1. rhombohedral C5 P4 (R3c), pressurized to 1.5 GPa: B3LYP theoretical bandgap 3.42 eV
2. tetragonal Al1 In3 Ti6 Zn2 (I4mm): LDA theoretical bandgap 0.00 eV
3. hexagonal Mo3 Ta4 (P6/mmm): HSE06 theoretical bandgap 0.00 eV
4. monoclinic Cd1 Ga4 O8 Zn1 (C2/m): evGW0@r²SCAN theoretical bandgap 2.99 eV
5. Pd2CuSn4 (R-3m), +1.6% biaxial strain in the (10-10) plane: r2SCAN theoretical bandgap 0.00 eV
6. trigonal Bi1 Hg1 P1 (P3m1): HSEsol theoretical bandgap 0.00 eV
7. Ba2BiNbO6 (C2/m), -0.8% uniaxial strain along [001]: HSE06 theoretical bandgap 3.11 eV; vs measured: Ba2BiNbO6 (double perovskite, R-3): band gap 2.8 eV (film, 300 K, UV-vis-NIR absorption)
8. 4H-tin(IV) sulfide (P6$_{3}$mc), pressurized to 6 GPa: mTASK theoretical bandgap 1.70 eV; vs measured: SnS2 (4-layer polytype, P63mc) at ambient pressure: band gap 2.22 eV (optical absorption)
9. YAuZnAl2 (I4mm), on the lattice of YCuZnAl2: HSE06 theoretical bandgap 0.00 eV
10. zinc-blende InSb (F-43m), -1.2% uniaxial strain along [001]: PBE0 (remark: doubtful: the run may have ended in a false, metastable or unconverged electronic or spin state) theoretical bandgap 0.18 eV; vs measured: unstrained InSb (zincblende, F-43m): band gap 0.17 eV (300 K)
11. tetragonal As2 Ca1 Cd2 (I4/mmm), cell parameters taken from CaAg$_{2}$As$_{2}$: HSE06 theoretical bandgap 0.00 eV
12. monoclinic Al1 Cl6 Y1 (C2): vdW-DF-cx theoretical bandgap 4.48 eV
13. trigonal Cd3 Ni2 (P$\bar{3}$m1): HSE03 theoretical bandgap 0.00 eV
14. tetragonal Mo2 Ta3 (I4/mmm): LDA theoretical bandgap 0.00 eV
15. cubic Ge3 Pt4 Si1 Ti4 (P$\bar{4}$3m): DD-r²SCANH theoretical bandgap 1.38 eV
16. orthorhombic C3 Hf2 Mo2 N1 (Pmmm): BEEF-vdW theoretical bandgap 0.00 eV